Computed values

BLYP gives MnCo2Sn (space group Fm-3m) (+0.5% biaxial strain in the (111) plane) a calculated bandgap energy of 0.0 eV.
optB86b-vdW gives monoclinic VNb₂N₃ (space group Cm, No. 8) (+2.4% strain along [100], no Poisson relaxation) a calculated bandgap energy of 0.0 eV.
HSE predicts that tetragonal Ga₂Co₂Sc (space group I4/mmm, No. 139) (in the YCo₂Ga₂ lattice) has a calculated bandgap energy of 0.0 eV.
r²SCAN predicts that Ru2Mo2Si3Ge (space group P4mm) has a calculated bandgap energy of 0.0 eV.
B3PW91 gives CaN6 (space group Fddd) (-3.6% biaxial strain in the (100) plane, other dimensions held) a calculated bandgap energy of 5.0 eV.
HSE predicts that tetragonal RuGe₂ (space group I4/mcm, No. 140) has a calculated bandgap energy of 0.0 eV.
HSE gives monoclinic Au₂NaK₃As₂ (space group Pm, No. 6) (pressurized to 8 GPa) a calculated bandgap energy of 1.1 eV.
r2SCANh predicts that Li2AgF3 (space group P-3m1) has a calculated bandgap energy of 3.5 eV.
MS0 predicts that orthorhombic SnGe₃Pb₆ (space group Imm2, No. 44) has a calculated bandgap energy of 0.0 eV.
HSE predicts that tetragonal CdZnTe₂ (space group P-4m2, No. 115) ([110] axis strained uniaxially by +3%) has a calculated bandgap energy of 1.7 eV.
DFT-LDA gives tetragonal La₅CdS₈ (space group I-4, No. 82) a calculated bandgap energy of 0.0 eV.
HLE17 gives Co2AlSi2 (space group P-3m1) (-2% biaxial strain in the (0001) plane) a calculated bandgap energy of 0.0 eV.
DD-r2SCANH gives monoclinic AlCsSe₂ (space group C2/c, No. 15) a calculated bandgap energy of 4.8 eV.
DFT-LDA gives tetragonal CuAl₂ (space group I4₁/amd, No. 141) a calculated bandgap energy of 0.0 eV. When CuAl2 (CuAl2 type, I4/mcm) is measured, the band gap is 0 eV (a metal, no gap).
rev-vdW-DF2 predicts that Ga2SeTe2 (space group R3m) has a calculated bandgap energy of 0.0 eV. Measurements on Ga2SeTe2 (defect zincblende, vacancies without long-range order, F-43m) find a band gap of 1.27 eV (optical transmission and reflectance).
GGA-PBEsol predicts that trigonal PtNiBa₂O₆ (space group P3m1, No. 156) has a calculated bandgap energy of 0.8 eV.